Calculated properties

| Crystal | Space group | Case | Functional | Remark | Mean atomic volume [Å3/atom] | experimental value |
|---|---|---|---|---|---|---|
| MgCuMn4O8 | F-43m | - | GGA-PBEsol | - | 10 | - |
| rutile F2Ni | P4_2/mnm | - | DFT-LDA | doubtful | 10 | volume = 11.11 Å³/atom (diffraction) |
| Cd2Cs2S5Sb2Se | Cm | - | PET-MAD-S 1.6 (machine-learned potential) | - | 32 | - |
| ZnSnO2 | P4mm | - | rev-vdW-DF2 | - | 17 | - |
| GeBiSbS4 | I-4m2 | - | SevenNet-0 (machine-learned potential) | - | 25 | - |
| LiMgC12 | P6/mmm | - | r2SCAN meta-GGA | - | 9 | - |
| NbSb2Ta | Imm2 | - | PET-MAD-S 1.6+D3(BJ) (machine-learned potential) | - | 21 | - |
| CaGe2O6Pb | P4/mmm | - | GGA-PBEsol | - | 11 | - |
| Cd2GeO6Sn | R3 | - | GGA-PBEsol | - | 11 | - |
| C2Co3Mg2Ni3 | P4mm | - | DFT-LDA | - | 10 | - |
| AsTa | I4_1md | - | DFT-LDA | - | 17 | - |
| Cd5HgSe6 | P-3m1 | - | MACE-MPA-0 (machine-learned potential) | - | 24 | - |
| Ta3Nb3Ge2 | R32 | +1.5% uniaxial strain along [0001] | GGA-PBE | - | 17 | - |
| H2Sr | P4_2/mnm | - | PET-MAD-S 1.6 (machine-learned potential) | - | 20 | H2Sr (Pnma): volume = 14.93 Å³/atom (293 K, diffraction) |
| W2MoO9 | Cmmm | -0.75% uniaxial strain along [010] | GGA-PBE | - | 15 | - |
| O4SiSn | C2 | - | GGA-PBE | - | 19 | - |
| NSc | Fm-3m | - | r2SCAN meta-GGA | - | 11 | volume = 10.94 Å³/atom (diffraction) |
| GeNi2Pd2Si3 | Pm | - | MACE-MPA-0 (machine-learned potential) | - | 14 | - |
| CNb2O | R-3m | - | GGA-PBEsol | - | 11 | - |
| chalcopyrite CuInSe2 | I-42d | +2% biaxial strain in the (001) plane | GGA-PBEsol | - | 24 | unstrained CuInSe2 (I-42d): volume = 24.30 Å³/atom (293 K, diffraction) |
| C4Hf3Ti | Cmmm | - | AM05 | - | 12 | - |
| Co2Sr | Fd-3m | - | r2SCAN meta-GGA | - | 17 | - |
| Hf2NbO8Zr | R3m | - | GGA-PBEsol | - | 11 | - |
| BrCl3Li4 | Cmmm | -1% uniaxial strain along [100] | PET-OMAD-S (machine-learned potential) | - | 17 | - |